Computed values

Task: estimate the r2SCAN+rVV10 result for YNiSi3 [Cmmm].
Answer: lattice parameter a 3.914 angstrom, unit-cell edge length b 20.907 angstrom and c 3.945 angstrom
Experiment gives it a = 3.93, b = 21.021, c = 3.96 Å (single crystal, single-crystal X-ray diffraction, on the paper's own axes).

Task: estimate the vdW-DF3-opt2 result for cubic cadmium(II) oxide [Fm-3m] (remark: the same as without the splitting, since it is a metal in vdW-DF3-opt2).
Answer: ω<sub>max</sub>(Γ) with LO-TO splitting 253 cm^-1
Measurements on it find a zone-centre LO phonon of 527 cm⁻¹ (cubic).

Q: What does PBE+D3 give for zircon-type ZrSiO<sub>4</sub>?
A: The bulk modulus B is 214 GPa.
Experimentally, ZrSiO4 (I41/amd) has a bulk modulus of 227.9 GPa (zircon, single crystal, 298 K, adiabatic, nonmetamict).

Task: estimate the revPBE result for orthorhombic strontium thiogallate [Fddd].
Answer: high-frequency dielectric constant 5.01

Q: What does RPBE give for K2Si4O9 [P63/m]?
A: The lattice parameter a is 6.806 angstrom and the c is 9.699 angstrom.
Measurements on it find a = 6.612, c = 9.51 Å (high-pressure phase K2SiSi3O9).

Q: What does HSEsol give for rutile MgF2 [P42/mnm]?
A: The mean atomic volume is 11 Å³ per atom.
In experiments on it, the volume is 10.88 Å³/atom (diffraction).

Task: estimate the r2SCAN result for RbAuI3 [C2/m].
Answer: mean atomic volume 42 Å³ per atom
In experiments on it, the volume is 40.85 Å³/atom (295 K, diffraction).

Q: What does G₀W₀@r2SCAN give for rock-salt LiBr [Fm-3m] (on the r2SCAN structure)?
A: The theoretical E<sub>gap</sub> is 7.8 eV.
When LiBr (Fm-3m) is measured, the band gap is 7.95 eV (NaCl structure).

Q: What does HSE06 give for hexagonal intermetallic Zr<sub>5</sub>Pb<sub>3</sub> [P6<sub>3</sub>/mcm]?
A: The formation energy per atom is -0.4 eV atom⁻¹.
Experimentally, it has a formation enthalpy of -404 kJ/mol (give or take 0.032, by direct synthesis calorimetry).

Q: What does r2SCANh give for tetragonal thallium selenoiodide [P4/mnc]?
A: The theoretical E<sub>gap</sub> is 2.3 eV.
Experiment gives it a band gap of 1.86 eV.

Task: estimate the HSE06 result for rhombohedral zinc indium sulfide (Zn<sub>2</sub>In<sub>2</sub>S<sub>5</sub>) [R3m].
Answer: theoretical E<sub>g</sub> (direct) 0.78 eV
As measured, it has a band gap of 2.62 eV (IIIa, 300 K, direct, E perpendicular to c, reflection).

Q: What does r2SCAN+D4 give for sulvanite-type copper niobium sulfide?
A: The lattice parameter a is 5.450 angstrom.
Experiment gives it a = 5.501 Å (powder XRD).

Q: What does B3LYP give for rutile ruthenium(IV) oxide (remark: the highest of several in any direction)?
A: The longitudinal optical phonon frequency at the Γ point is 752 cm^-1.

Task: estimate the B3LYP result for ferroelectric strontium bismuth niobate (at the r2SCAN geometry).
Answer: theoretical E<sub>g</sub> (direct) 4.02 eV
When it is measured, the band gap is 3.43 eV (powder, UV-visible absorption edge).

Task: estimate the PBE result for scheelite-type barium molybdate [I4<sub>1</sub>/a].
Answer: formation energy per atom -2.6 eV atom⁻¹
When BaMoO4 (I41/a) is measured, the formation enthalpy is -1507.5 kJ/mol (298 K).

Q: What does vdW-DF-cx give for pyrochlore neodymium zirconate?
A: The mean atomic volume is 14 Å³ per atom.
Experimentally, it has a volume of 13.86 Å³/atom (diffraction).

Q: What does r2SCAN give for Ni2ZrAl [Fm-3m]?
A: The spin magnetic moment μ<sub>S</sub> on the nickel atom is 0.00 μ_B.

Task: estimate the LAK result for cubic bismuth orthosilicate [I-43d].
Answer: formation energy per atom -2.2 eV atom⁻¹

Task: estimate the r2SCAN0 result for TiOBr [Pmmn] (remark: in its own antiferromagnetic order).
Answer: net magnetic moment μ 0.0 μ_B/atom

Q: What does MS2 give for baddeleyite-type hafnia?
A: The formation energy per atom is -3.6 eV atom⁻¹.
Experimentally, it has a formation enthalpy of -1144.7 kJ/mol (monoclinic, 298 K).

Q: What does vdW-DF3-opt2 give for A15 vanadium-gallium [Pm-3n]?
A: The mean atomic volume is 13 Å³ per atom.

Task: estimate the PBEsol result for orthorhombic barium silver tin sulfide (BaAg<sub>2</sub>SnS<sub>4</sub>) [I222].
Answer: mean atomic volume 24 Å³ per atom
Experiment gives it a volume of 24.78 Å³/atom (diffraction).

Task: estimate the MACE-MPA-0 (a learned potential that was trained on PBE), at its own relaxed structure and not DFT's result for B1 lanthanum monosulfide.
Answer: formation energy per atom -2.2 eV atom⁻¹
In the lab, LaS (Fm-3m) shows a formation enthalpy of -109 kcal/mol (298 K).

Q: What does AM05 give for cubic KTO (remark: the highest polar mode's)?
A: The TO phonon frequency at Γ is 519 cm^-1.

Task: estimate the B3LYP result for double perovskite barium magnesium tungstate (at the r2SCAN geometry).
Answer: theoretical E<sub>gap</sub> 4.7 eV

Q: What does HSEsol give for CsH2PO4 [P21/m]?
A: The mean atomic volume is 14 Å³ per atom.
Experimentally, it has a volume of 14.67 Å³/atom (diffraction).

Q: What does r2SCAN0 give for wurtzite cadmium selenide?
A: The theoretical E<sub>g</sub> (direct) is 2.47 eV.
Experimentally, it has a band gap of 1.7 eV (bulk).

Q: What does PBEsol give for cubic titanium tetrabromide [Pa-3]?
A: The mean atomic volume is 37 Å³ per atom.
In experiments on it, the volume is 35.67 Å³/atom (diffraction).

Task: estimate the PBEsol result for FeSi-type chromium monosilicide.
Answer: net magnetic moment μ 0.0 μ_B/atom

Task: estimate the revPBE result for Tl3PS4 [Pnma] (remark: it relaxed far from the starting structure).
Answer: theoretical E<sub>g</sub> (direct) 2.50 eV
Measurements on it find a band gap of 2.0 eV (from S K emission and absorption edges, error 0.2 eV, X-ray emission and absorption).

Task: estimate the r2SCAN+D4 result for ferrous metasilicate orthopyroxene.
Answer: formation energy per atom -2.4 eV atom⁻¹
As measured, it has a formation enthalpy of -1195 kJ/mol (orthorhombic).

Task: estimate the LDA result for monoclinic manganese(II) tungstate [P2/c] (remark: without LO-TO splitting).
Answer: top zone-centre optical mode 768 cm^-1
In experiments on MnWO4 (P2/c), the highest zone-centre phonon is 885 cm⁻¹ (Raman scattering).